With hybrid DFT (HSE06), we obtain for MgSnCSe in R3m (-2.4% uniaxial strain along [11-20], other dimensions held) a calculated minimum vertical band gap of 0.177 eV.
With hybrid DFT (HSE06), we obtain for a two-dimensional crystal of Bi2Al2As3Br3 a calculated minimum vertical band gap of 1.549 eV.
Calculations on In3Ga2Al3N8 in P3m1 with RPBE yield a calculated minimum vertical band gap of 0.573 eV.
Calculations on LuScO2Br2 in No. 99 with PBE0 yield a calculated minimum vertical band gap of 5.934 eV.
With PBE+D3(BJ), we obtain for ordered WSe1.75Te0.25 in No. 156 (-3.6% (0001) biaxial strain, out-of-plane dimension fixed) a calculated minimum vertical band gap of 1.034 eV.
With DFT (r2SCAN), we obtain for ordered GaAl0.5In0.5Se3 in No. 8 a calculated minimum vertical band gap of 0.845 eV.
Calculations on copper hydride in No. 186 (+2% (10-10) biaxial strain, out-of-plane dimension fixed) with GW (G₀W₀@PBEsol) yield a calculated minimum vertical band gap of 1.772 eV.
Calculations on ordered Cd0.5Zn0.5O in No. 156 ((0001) biaxial strain, ε = -2.25%) with hybrid DFT (HSE06) yield a calculated minimum vertical band gap of 1.407 eV.
With DFT (r2SCAN), we obtain for a two-dimensional crystal of zirconium diselenide (at the lattice parameters of PtSe2) a calculated minimum vertical band gap of 1.365 eV.
With PBE0, we obtain for SnGeTiSiO8 in I-4m2 (at 10 GPa) a calculated minimum vertical band gap of 4.306 eV.
With GW (G₀W₀@PBE), we obtain for ordered In0.5Ga0.5P in No. 156 a calculated minimum vertical band gap of 1.372 eV. As measured, In0.5Ga0.5P (alloy, F-43m) has a band gap of 1.9 eV (298 K, direct, random alloy (disordered Ga/In)).
Calculations on ordered In0.5Ga0.5AlO3 in No. 8 (uniaxial strain ∥ [100]: -2%) with HSE06@PBE yield a calculated minimum vertical band gap of 3.889 eV.
With DFT (PBEsol), we obtain for ScGaAl2Sb4 in Cm a calculated minimum vertical band gap of 0.796 eV.
Calculations on ordered InGa0.5Al0.5O3 in No. 8 ((001) biaxial strain, ε = -1%) with HSE06@PBE yield a calculated minimum vertical band gap of 3.518 eV.
Calculations on W3MoS6Se2 in Imm2 (+2% biaxial strain in the (010) plane) with B3LYP yield a calculated minimum vertical band gap of 1.856 eV.
Calculations on GeSi5C5Sn in No. 146 (+2% (0001) biaxial strain, out-of-plane dimension fixed) with MS2 yield a calculated minimum vertical band gap of 2.312 eV.
Calculations on alpha-Si3N4 in P31c (-2.25% biaxial strain in the (0001) plane, other dimensions held) with HSE06@PBE yield a calculated minimum vertical band gap of 6.506 eV. As measured, unstrained Si3N4 (P31c) has an optical gap of 5.6 eV (powder, diffuse reflectance edge).
Calculations on wurtzite CdS in P63mc (+2% uniaxial strain along [11-20]) with DFT (PBEsol) yield a calculated minimum vertical band gap of 1.039 eV. In experiments on unstrained CdS (P63mc), the band gap is 2.5 eV.
Calculations on PbGe3S4 in Pm (on the lattice of PbGe3Se4) with HSE06@PBE yield a calculated minimum vertical band gap of 1.960 eV.
With HSEsol, we obtain for TiSn3O8 in Immm (-4.5% uniaxial strain along [100]) a calculated minimum vertical band gap of 3.583 eV.
Calculations on Pb6SnSe7 in I4/mmm with hybrid DFT (HSE06) yield a calculated minimum vertical band gap of 0.539 eV.
With DFT (PBEsol), we obtain for ordered AlP0.25As0.75 in No. 215 a calculated minimum vertical band gap of 1.220 eV.
Calculations on B3AlP4 in No. 8 with HSE06@PBE yield a calculated minimum vertical band gap of 1.597 eV.
With hybrid DFT (HSE06), we obtain for rocksalt sodium bromide in No. 225 a calculated minimum vertical band gap of 5.291 eV. Experiment gives it a band gap of 7.1 eV.
Calculations on CaAg2GeO4 in No. 121 (uniaxial strain ∥ [100]: +1.6%) with PBE0@PBE yield a calculated minimum vertical band gap of 2.671 eV.
With HSE03, we obtain for 4H-germanium carbide (relaxed from P63mc polymorph 2) a calculated minimum vertical band gap of 4.011 eV.
Calculations on a two-dimensional crystal of HfSnMoS6 with DFT (PBE) yield a calculated minimum vertical band gap of 0.313 eV.
Calculations on InF3 in P-3m1 (at 12 GPa) with DFT (LDA) yield a calculated minimum vertical band gap of 4.078 eV. In the lab, InF3 (R-3c) at ambient pressure shows a band gap of 8.2 eV.
Calculations on SnZnO2 in No. 129 with PBE0@PBE yield a calculated minimum vertical band gap of 2.735 eV.
Calculations on Ba2AgO6I in Fm-3m with hybrid DFT (HSE06) yield a calculated minimum vertical band gap of 1.149 eV.
With HSE06@PBE, we obtain for Hf2SnO6 in P-3m1 a calculated minimum vertical band gap of 4.827 eV.
With RPBE, we obtain for ZrTiO4 in Cmmm (+1.5% shear strain between [100] and [001]) a calculated minimum vertical band gap of 2.178 eV. Measurements on unstrained ZrTiO4 (alloy, Pbcn) find a band gap of 3.65 eV (diffuse reflectance at room temperature).